Formula, Symmetry, System, experiment, Method, Remark, Formation energy [eV atom⁻¹]
BiNa₂SbO₆, "R3, rhombohedral", -, -, PBEsol, -, -1.39
ZrSrO₂, "R3m, rhombohedral", -, -, LDA, doubtful: it includes the strain energy of another functional's geometry, -2.71
ordered Sn₀.₅Si₀.₅O₂, "P321, trigonal", -, -, PBE, doubtful: it includes the strain energy of another functional's geometry, -1.87
ErGd2Zn9, R-3m, -, -, PBE+U, -, -0.30
Ni₁₃V₂Nb₃, "Cmmm, orthorhombic", -, -, PBE, -, -0.22
PbZnNb₄C₂, "P-6m2, hexagonal", -, -, PBEsol, doubtful: it includes the strain energy of another functional's geometry, -0.37
KHgBr3, R-3c, -, KHgBr3 (phase not stated): formation enthalpy = -550.2 kJ/mol, PBE, -, -1.06
AlGaInSb₃, "Cm, monoclinic", "input geometry with Cm symmetry, configuration 2", -, RPBE, doubtful: it includes the strain energy of another functional's geometry, -0.16
Co₈PdMg₃, "P-4m2, tetragonal", -, -, revPBE, doubtful: it includes the strain energy of another functional's geometry, 0.05
ordered Ge₀.₃₇₅Si₀.₆₂₅, "P3m1, trigonal", -, -, PBEsol, -, 0.03
ordered Hf₀.₅Zr₀.₅Se₁.₅Te₁.₅, "Pm, monoclinic", -, -, PBE+D3(BJ), -, -0.83
Nb₂Zr₂HfN₅, "Cm, monoclinic", -, -, PBE, doubtful: it includes the strain energy of another functional's geometry, -1.64
SnGeSi4O12, C2, -, -, vdW-DF-cx, -, -2.28
CrTi₂C₂N, "I4mm, tetragonal", -, -, PBEsol, -, -0.90
MgBa6Sc, P-6m2, -, -, PBE, -, 0.17
Te₂SnO₆, "P2₁/c, monoclinic", -, -, MACE-MPA-0 (machine-learned potential), -, -1.41
Sc4InN5, I4/m, -, -, MACE-MPA-0 (machine-learned potential), -, -1.51
monostrontium ruthenate, "Cmcm, orthorhombic", -, -, rSCAN, doubtful: it includes the strain energy of another functional's geometry, -1.99
ordered ZnS₀.₂₅Se₀.₂₅Te₀.₅, "Pm, monoclinic", -, -, revPBE+D3(BJ), -, -0.49
Sn2GeC2, Imm2, -, -, LDA, -, 0.79
HfTiO4, P-421m, -, "HfTiO4 (orthorhombic alpha-PbO2 type, disordered, Pbcn): formation enthalpy = -2034 kJ/mol (powder, 298 K, oxide-melt solution calorimetry with tabulated oxide enthalpies)", MACE-MPA-0 (machine-learned potential), -, -3.42
RuTiLa₂O₆, "P4/mmm, tetragonal", -, -, SevenNet-l3i5 (machine-learned potential), -, -2.61
B2 AlPd, "Pm-3m, cubic", -, AlPd (phase not stated): formation enthalpy = -180 kJ/mol, MACE-MPA-0 (machine-learned potential), -, -0.88
ordered W₀.₅Mo₀.₅Se₃, "Cmmm, orthorhombic", -, -, AM05, doubtful: it includes the strain energy of another functional's geometry, 0.17
Ge₇C, "Pmn2₁, orthorhombic", -, -, r2SCAN, -, 0.34
TaSbS₅, "Amm2, orthorhombic", -, -, PBEsol, -, -0.23
Al₃CuRh₃Pt, "P4mm, tetragonal", -, -, PET-OMat-S (machine-learned potential), -, -0.85
perovskite MgGeO3, Pnma, -, MgGeO3 (phase not stated): formation enthalpy = -2.5046 eV/atom (298 K), SevenNet-l3i5 (machine-learned potential), -, -2.03
TlMn₃Te₃, "P6₃/m, hexagonal", -, -, SevenNet-l3i5 (machine-learned potential), -, -0.17
PdCo₆Ti₃Li₃, "P6₃/mmc, hexagonal", -, -, PBE, -, -0.08
In₂Ni₇Rb₄, "R-3m, rhombohedral", -, -, PBE, -, 0.42
Ga₄Sb₃Bi, "Pmm2, orthorhombic", -, -, LDA, -, -0.11